First-principles data

rVV10 run on WMo3Te8 [Pmm2] (remark: doubtful) finished: formation energy from the elements = -0.1 eV atom⁻¹
PBEsol run on orthorhombic ZrSi2NbN4 [Cmmm, orthorhombic] finished: formation energy from the elements = -0.6 eV atom⁻¹
PBE run on tetragonal Au8Sb3As [P4mm, tetragonal] (remark: doubtful: it includes the strain energy of another functional's geometry) finished: formation energy from the elements = 0.1 eV atom⁻¹
PBEsol run on orthorhombic Ag3Cu3Sn2 [Pmm2, orthorhombic] finished: formation energy from the elements = 0.0 eV atom⁻¹
MACE-MPA-0 (machine-learned potential) run on tetragonal Ca2ZrTaO6 [P4/mmm, tetragonal] finished: formation energy from the elements = -3.1 eV atom⁻¹
PBEsol run on monoclinic Al6Se7 [P21/m, monoclinic] finished: formation energy from the elements = -0.6 eV atom⁻¹
PET-OMat-S (machine-learned potential) run on cubic Cu5Zn8 [I-43m, cubic] finished: formation energy from the elements = -0.1 eV atom⁻¹ [observed: formation enthalpy -158 kJ/mol (298 K)]
PW91 run on trigonal Cs2SrSiO4 [P-3m1, trigonal] finished: formation energy from the elements = -1.6 eV atom⁻¹
r2SCAN run on orthorhombic Hf3V2N5 [Immm, orthorhombic] (remark: doubtful: it includes the strain energy of another functional's geometry) finished: formation energy from the elements = -1.7 eV atom⁻¹
LDA run on MgGe2TiTe5 [P3m1] (remark: doubtful: it includes the strain energy of another functional's geometry) finished: formation energy from the elements = -0.3 eV atom⁻¹
PBE run on hexagonal Mg7FeRh3Cu3 [P63/mmc, hexagonal] finished: formation energy from the elements = 0.0 eV atom⁻¹
LDA run on monoclinic Hf2Ti5IrSi8 [Pm, monoclinic] (remark: doubtful: it includes the strain energy of another functional's geometry) finished: formation energy from the elements = -0.8 eV atom⁻¹
PBE run on cubic Mn3AsC [Pm-3m, cubic] (remark: not the ground state; doubtful) finished: formation energy from the elements = 0.0 eV atom⁻¹
PBE run on monoclinic Al4PSb2As [Pm, monoclinic] finished: formation energy from the elements = -0.3 eV atom⁻¹
PBEsol run on trigonal C7Si5 [P3m1, trigonal] finished: formation energy from the elements = 0.4 eV atom⁻¹
PBE run on monoclinic AgMnAsS3 [Cc, monoclinic] (remark: not the ground state) finished: formation energy from the elements = -0.3 eV atom⁻¹
PBE run on WS3 [P-421m] finished: formation energy from the elements = -0.2 eV atom⁻¹
MACE-MPA-0 (machine-learned potential) run on cubic NiPt [Pm-3m, cubic] finished: formation energy from the elements = 0.0 eV atom⁻¹ [observed: NiPt (P4/mmm): formation enthalpy -19 kJ/mol (298 K, calorimetry)]
LDA run on gamma-InSe [R3m, rhombohedral] (remark: doubtful: it includes the strain energy of another functional's geometry) finished: formation energy from the elements = -0.5 eV atom⁻¹ [observed: formation enthalpy -118 kJ/mol, or -0.611 eV per atom (at 298 K)]
PBEsol run on Sc2AlN3 [I4/mmm] (remark: doubtful: it includes the strain energy of another functional's geometry) finished: formation energy from the elements = -1.8 eV atom⁻¹
PBE run on cubic Zn2FeSi [Fm-3m, cubic] (remark: not the ground state) finished: formation energy from the elements = 0.4 eV atom⁻¹
PET-MAD-S 1.6 (machine-learned potential) run on triclinic InAl2GaAs3Sb [P1, triclinic], P1 ordered phase, 58% dissimilar pairs finished: formation energy from the elements = -0.4 eV atom⁻¹
rVV10 run on SnO [P63mc] finished: formation energy from the elements = -1.1 eV atom⁻¹ [observed: SnO (tetragonal, P4/nmm): formation enthalpy -286 kJ/mol]
PBEsol run on MnFeB2 [Pmc21] finished: formation energy from the elements = -0.5 eV atom⁻¹
MACE-MPA-0+D3(BJ) (machine-learned potential) run on P4O3S3 [C2] finished: formation energy from the elements = -0.9 eV atom⁻¹
SevenNet-l3i5 (machine-learned potential) run on CdHgSe2 [R3m] finished: formation energy from the elements = -0.4 eV atom⁻¹
PBE+U run on tetragonal SrNbNi4O8 [P4/m, tetragonal] finished: formation energy from the elements = -1.4 eV atom⁻¹
PBE run on tetragonal ZrWMnOs [I-4m2, tetragonal] finished: formation energy from the elements = -0.1 eV atom⁻¹
r2SCAN run on rhombohedral Co2Ni2Cu [R-3m, rhombohedral] (remark: doubtful: it includes the strain energy of another functional's geometry) finished: formation energy from the elements = 0.1 eV atom⁻¹
LAK run on SnZnTe2 [Pmn21] (remark: doubtful: it includes the strain energy of another functional's geometry) finished: formation energy from the elements = -0.2 eV atom⁻¹
PBEsol run on P2-NaCoO2 [P63/mmc] finished: formation energy from the elements = -1.4 eV atom⁻¹
PBE run on tetragonal ZnZr2 [I4/mmm, tetragonal] finished: formation energy from the elements = -0.2 eV atom⁻¹